DFT results

formula, symmetry, case, method, calculated band gap [eV], measured
Ta2O5, Cmmm, +1.5% [001] uniaxial strain, HSE06@PBE, 3.87, unstrained Ta2O5 (phase not stated): band gap = 3.9 eV
SnSi6C7, R3m, biaxially strained by +2% in the (11-20) plane, GFN1-xTB (tight binding), 1.82, -
PHF2, P212121, "+2% biaxial strain in the (001) plane, other dimensions held", PBE0@PBE, 5.11, -
Sn2SSe3, P3m1, -, optB88-vdW, 0.00, -
rutile GeO2, -, biaxially strained by +1.6% in the (001) plane, PBE0, 3.69, "unstrained GeO2 (rutile, P42/mnm): band gap = 4.68 eV (10 K, optical absorption)"
cubic HfO2, Fm-3m, pressure: 9 GPa, HSE06@PBE, 5.69, "HfO2 (monoclinic, P21/c) at ambient pressure: band gap = 5.8 eV"
InGaP2, Amm2, -, HSE06@PBE, 1.64, "InGaP2 (alloy, F-43m): band gap = 1.9 eV (295 K)"
Fe2PtNi, Cmmm, biaxially strained by +3% in the (010) plane, PBEsol, 0.00, -
zinc blende GaN, -, pressure: 4 GPa, HSE06@PBE, 2.93, "GaN (zincblende, F-43m) at ambient pressure: band gap = 3.3 eV (0 K)"
Li4InVO6, Cm, biaxially strained by +1% in the (001) plane, LDA, 2.57, -
Sn2SO, -, isolated sheet, PBE+D3(BJ), 1.54, -
Mg2ZnO3, P-3m1, biaxially strained by -2.4% in the (0001) plane, GW (G₀W₀@PBE), 5.28, -